DFT results

## rhombohedral LaGaO3 (R-3c), +3.6% biaxial strain in the (0001) plane, other dimensions held
PET-OMat-S (machine-learned potential) results
energy relative to the unstrained cell: 36.30 meV/atom
mean in-plane stress, positive in tension: 12.28 GPa

## PtAl4Si (R-3m, rhombohedral)
r2SCAN results
phonon-limited resistivity at 300 K: 15 μΩ cm

## rhombohedral bismuth telluride, uniaxially strained by -3.6% along [1-100], zero transverse strain
PET-OMat-S+D3(BJ) (machine-learned potential) results
energy relative to the unstrained cell: 9.540 meV/atom
uniaxial stress, positive in tension: -2.579 GPa

## IrPS (P213, cubic)
r2SCAN+D3(BJ) results
volume: 15 Å³/atom

## Be4ZrTi (Immm), +1% biaxial strain in the (001) plane
HSE06 results
volume: 13 Å³/atom

## Sn2Pb4SiO8 (I-4m2, tetragonal)
LDA results
remark: doubtful: it includes the strain energy of another functional's geometry
energy of formation: -1.7 eV/atom

## InGa2As3 (Pmm2, orthorhombic)
HSE06 results
calculated smallest direct gap: 0.842 eV

## α-TiPt
HSE06 results
density of states within about 0.2 eV of the Fermi level: 0.660 states/eV per atom
mean Fermi velocity: 4.505 10⁵ m/s

## ordered MgVI1.5Br2.5 (Cm, monoclinic)
SCAN0 results
remark: not the ground state; doubtful: it includes the strain energy of another functional's geometry
energy of mixing from MgVI4 and MgVBr4 in the P2/m structure: 8.818 meV/atom

## RbSnP (R3m, rhombohedral)
HSE06 results
lowest optical phonon at the zone centre (negative if imaginary): 61.70 cm⁻¹

## ordered Hf0.5Ti0.5PtW (Imm2, orthorhombic)
HSE03 results
elastic Debye temperature: 296.4 K

## ordered Sr0.5Ca0.5Cd (Fm-3m, cubic), using the SrCaAg2 cell parameters
r2SCAN results
density of states within about 0.2 eV of the Fermi level: 0.626 states/eV per atom
mean Fermi velocity: 6.511 10⁵ m/s
Drude plasma energy (mean over directions): 5.494 eV
resistivity times mean free path, ρλ (mean over directions): 12.22 10⁻¹⁶ Ω m²

## Ti2PtNiGe2 (R3m, rhombohedral)
LDA results
energy of formation: -0.8 eV/atom

## ordered SrSe0.5Te0.5 (R-3m, rhombohedral)
r2SCAN results
calculated band gap: 2.2 eV

## Ti2B (R-3m, rhombohedral)
HSE06 results
volume: 14 Å³/atom

## zinc oxide (P63mc, hexagonal)
AK13 results
calculated smallest direct gap: 1.871 eV
measured: ZnO (wurtzite, P63mc): band gap 3.2 eV

## SrAuSn3 (I4mm, tetragonal)
rSCAN results
remark: doubtful: it includes the strain energy of another functional's geometry
energy of formation: -0.4 eV/atom

## SnHg3SeTe3 (R3m, rhombohedral)
PBEsol results
energy of formation: -0.1 eV/atom

## NbBSe (R-3m, rhombohedral)
HSE06+D3(BJ) results
lowest optical phonon at the zone centre (negative if imaginary): 111.6 cm⁻¹

## A-type yttria
vdW-DF-cx results
volume: 13 Å³/atom
measured: Y2O3 (Ia-3): volume 14.89 Å³/atom (diffraction)

## PoGa2S4 (I4/m, tetragonal), +3.6% biaxial strain parallel to (001)
r2SCAN results
static permittivity: 13

## SrCa2LaNi (P4/mmm)
MS-B86bl results
energy of formation: 0.0 eV/atom

## epsilon-tantalum nitride (P-62m, hexagonal), +1.6% biaxial strain parallel to (0001)
r2SCAN results
lattice constant a: 5.284 Å
lattice constant c: 2.889 Å
density: 13.90 g/cm³
mean distance to the nearest neighbour: 2.102 Å
shortest distance from Ta to its first shell of neighbours: 2.063 Å
longest distance from Ta to its first shell of neighbours: 2.179 Å
measured: unstrained TaN (ε, hexagonal, P-62m): a = 5.191, c = 2.906 Å, density 13800 kg/m³

## Ca3Fe2PbO9 (P-3m1, trigonal)
r2SCAN results
net moment: 0.4 μB/atom

## titanium diselenide (Pbcn, orthorhombic), -0.8% biaxial strain parallel to (001)
r2SCAN results
longest distance from Ti to its first shell of neighbours: 2.689 Å
strain normal to the (001) plane: 0.409 %

## silicon diselenide (I4/mcm, tetragonal)
rev-vdW-DF2 results
calculated smallest direct gap: 1.297 eV

## Cs3Sc2AlSb3H3 (R3)
HSE06 results
lowest optical phonon at the zone centre (negative if imaginary): 37.90 cm⁻¹

## HgPb2Sn2Te5 (Imm2)
HISS results
calculated band gap: 0.0 eV

## In3Al2GaP5Bi (Cm, monoclinic)
PBEsol results
bulk modulus: 66 GPa

## inverse Heusler Mn2NiSn
PBEsol results
remark: not the ground state; doubtful: the cells may be in different spin or electronic states, so their differences needn't come from the stated change; without LO-TO splitting
top optical phonon: 236 cm-1

## ordered Ga0.4Al0.6N (R3m, rhombohedral)
evGW0@r2SCAN results
calculated band gap: 4.4 eV
measured: Ga0.4Al0.6N (alloy, P63mc): band gap 5.0 eV (film, 10 K, band-edge photoluminescence peak)

## Nb2PtNi (Cmmm)
PBEsol results
density of states within about 0.4 eV of the Fermi level: 0.713 states/eV per atom